triclinic Bi1 Fe1 In1 Te4 (P1̄) was studied in r2SCAN+rVV10, where its volume equals 31.8 Å³ per atom. Ti3Nb2Sb (Amm2) was studied in r2SCAN meta-GGA, where its volume equals 18.3 Å³ per atom. trigonal Cu5 Ga1 O3 S1 (P3̄m1) was studied in r2SCAN+rVV10, where its volume equals 13.4 Å³ per atom. hexagonal Nb3 Se6 Ti1 (P6₃22) was studied in r2SCAN+rVV10, where its volume equals 20.4 Å³ per atom. Cr3Te4 (C2/m) was studied in r2SCAN meta-GGA, where its volume equals 25.1 Å³ per atom. Within r2SCAN+rVV10, hexagonal As2 Li2 Mg1 (P6₃mc) is found to have a volume of 19.7 Å³ per atom. monoclinic La6 O10 (C2/m) was studied in r2SCAN meta-GGA, where its volume equals 16.4 Å³ per atom. tetragonal La3 Sb1 Se4 Sr1 (P4/mmm) was studied in r2SCAN meta-GGA, where its volume equals 32.1 Å³ per atom. Within r2SCAN meta-GGA, tetragonal Fe2 Rh1 Ta1 (P4mm) is found to have a volume of 13.7 Å³ per atom. cubic La2 Na1 O11 Os3 (Pn3̄) was studied in r2SCAN meta-GGA, where its volume equals 12.6 Å³ per atom. orthorhombic Ba2 O1 Te1 (Cmcm) was studied in r2SCAN meta-GGA, where its volume equals 33.8 Å³ per atom. Experimentally, Ba2 O1 Te1 (P4/nmm) has a volume of 31.49 Å³/atom (200 K, diffraction). tetragonal N2 Ti1 Zn1 (P4/nmm) was studied in r2SCAN meta-GGA, where its volume equals 12.2 Å³ per atom. tetragonal Au3 Bi1 Ca1 F2 (P4mm) was studied in r2SCAN meta-GGA, where its volume equals 20.8 Å³ per atom. Within r2SCAN meta-GGA, orthorhombic Cr1 Ge2 V1 (Amm2) is found to have a volume of 16.3 Å³ per atom. Within r2SCAN+U, FeScTaO5 (Cmc21) is found to have a volume of 12.9 Å³ per atom. Within r2SCAN+rVV10, monoclinic Al1 Cr1 F1 O4 (C2/c) is found to have a volume of 11.8 Å³ per atom.